{"compound": "NbMo", "space_group": "Cmmm", "method": "PET-OMAD-S (machine-learned potential)", "volume [Å³ per atom]": 16}
{"compound": "AuCu₂AsSe₃S", "space_group": "Cm", "system": "+3% [001] uniaxial strain", "method": "PET-OMAD-S (machine-learned potential)", "volume [Å³ per atom]": 22}
{"compound": "titania (TiO₂)", "space_group": "P3₂21", "system": "under biaxial strain of +1.6% in the (0001) plane", "method": "PBE", "volume [Å³ per atom]": 20, "measured": "unstrained TiO2 (P42/mnm): volume = 10.41 Å³/atom (diffraction)"}
{"compound": "LuMnSi", "space_group": "Pnma", "method": "PBE", "volume [Å³ per atom]": 17, "measured": "volume = 17.65 Å³/atom (diffraction)"}
{"compound": "NaAuRe₂O₈", "space_group": "I-4", "method": "PET-MAD-S 1.6 (machine-learned potential)", "volume [Å³ per atom]": 14}
{"compound": "zinc blende Si₀.₅Ge₀.₅", "system": "under biaxial strain of +1% in the (001) plane", "method": "MACE-MPA-0 (machine-learned potential)", "volume [Å³ per atom]": 22}
{"compound": "Se₅S", "space_group": "P1", "system": "-1% [001] uniaxial strain", "method": "PET-OMat-S+D3(BJ) (machine-learned potential)", "volume [Å³ per atom]": 25}
{"compound": "FeCr2S4", "space_group": "Fd-3m", "system": "at 5 GPa", "method": "PBE", "volume [Å³ per atom]": 16, "measured": "FeCr2S4 (Fd-3m) at ambient pressure: volume = 17.85 Å³/atom (diffraction)"}
{"compound": "α-LiAlO2", "space_group": "R-3m", "method": "MACE-MPA-0 (machine-learned potential)", "volume [Å³ per atom]": 8, "measured": "LiAlO2 (P41212): volume = 10.52 Å³/atom (diffraction)"}
{"compound": "CuAl₇", "space_group": "C2/m", "system": "at a pressure of 1.5 GPa", "method": "PBEsol", "volume [Å³ per atom]": 15}
{"compound": "MgBrI", "space_group": "P3m1", "system": "+1.6% [11-20] uniaxial strain", "method": "PBE+D3(BJ)", "volume [Å³ per atom]": 30}
{"compound": "In₃NSb₂", "space_group": "Immm", "system": "at a pressure of 1.5 GPa", "method": "PBE+D3(BJ)", "volume [Å³ per atom]": 22}
{"compound": "CoSnH₃", "space_group": "Cmcm", "system": "at a pressure of 4 GPa", "method": "LDA", "volume [Å³ per atom]": 9}
{"compound": "Co₅Cu₃", "space_group": "P-6m2", "method": "EAM (force field)", "volume [Å³ per atom]": 11}
{"compound": "Zn₃InAlO₆", "space_group": "R3m", "method": "r²SCAN", "volume [Å³ per atom]": 11}
{"compound": "NaLaRu₂O₆", "space_group": "I-42m", "system": "under biaxial strain of -0.8% in the (001) plane", "method": "PBE", "volume [Å³ per atom]": 12}
{"compound": "PbHg₆S₇", "space_group": "R3m", "method": "r²SCAN", "volume [Å³ per atom]": 27}
{"compound": "Hf₃Nb₃C₄", "space_group": "P3m1", "system": "at a pressure of 12 GPa", "method": "PBEsol", "volume [Å³ per atom]": 13}
{"compound": "rutile-type zinc difluoride", "method": "PBE", "volume [Å³ per atom]": 12, "measured": "volume = 11.56 Å³/atom (293 K, diffraction)"}
{"compound": "ordered Mg₀.₅Zn₀.₅Te", "space_group": "P-4m2", "system": "under biaxial strain of +0.8% in the (110) plane", "method": "PBE", "volume [Å³ per atom]": 32}
{"compound": "WTaS₄", "space_group": "P-6m2", "method": "PBE+D3(BJ)", "volume [Å³ per atom]": 18}
{"compound": "NiPt", "space_group": "P2", "method": "PBE", "volume [Å³ per atom]": 13}
{"compound": "Sr3HfTiO7", "space_group": "I4mm", "method": "PBEsol", "volume [Å³ per atom]": 14}
{"compound": "Li₂AgBi", "space_group": "Fm-3m", "method": "PET-OMAD-S (machine-learned potential)", "volume [Å³ per atom]": 18, "measured": "Li2AgBi (F-43m): volume = 19.10 Å³/atom (diffraction)"}